WMoS$_{2}$Te$_{2}$ (P3m1, #156), [1$\bar{1}$00]–[11$\bar{2}$0] shear strain: +4.5% by rev-vdW-DF2 -> strain energy E$_{s}$ 9.374 meV atom⁻¹, shear stress τ 3.091 GPa
Mo2CoNiSi2 (R-3m) by PET-OMat-S (machine-learned potential) -> lowest zone-center optical phonon frequency (negative if imaginary) 124.5 1/cm
hafnium molybdenum silicide HfMoSi (Pnma, #62) by PBE -> DOS within ~0.4 eV of E$_{F}$ 0.443 states/eV per atom
anatase-type ZrO$_{2}$ (I4$_{1}$/amd, #141) by SevenNet-l3i5 (machine-learned potential) -> E$_{f}$ -3.33 eV per atom; vs observed: ZrO2 (phase not stated): formation enthalpy = -1100 kJ/mol (298 K)
calcium lead titanium oxide CaPbTi$_{2}$O$_{6}$ (Pmm2, #25) by mBJ -> hole effective mass m$_{h}$* harmonically averaged over directions 1.628 m_0
PdNi$_{3}$Ge$_{2}$Si$_{2}$ (Pm, #6) by SevenNet-l3i5 (machine-learned potential) -> atomic volume 13.7 Å³ per atom
potassium bismuth sulfide KBiS$_{2}$ (R$\bar{3}$m, #166), P2/m ordering, 50% unlike pairs by r²SCAN -> atomic volume 27.3 Å³ per atom; vs observed: KBiS2 (R-3m): volume = 27.18 Å³/atom (293 K, diffraction)
VCl3 (R-3), +1% biaxial strain in the (0001) plane by rVV10 (remark: not the ground state) -> a 6.075 Å, lattice constant c 17.08 Å, mass density 2.871 g/cc, mean nearest-neighbour distance 2.398 Å, minimum first-shell coordination distance d$_{min}$ of Cl 2.398 Å, first-shell Cl bond distance (max.) 2.401 Å; vs observed: unstrained VCl3 (FeCl3 type, R-3): a = 6.045 Å (X-ray powder diffraction); unstrained VCl3 (R-3): density = 2.82 g/cm³ (293 K, pyknometry)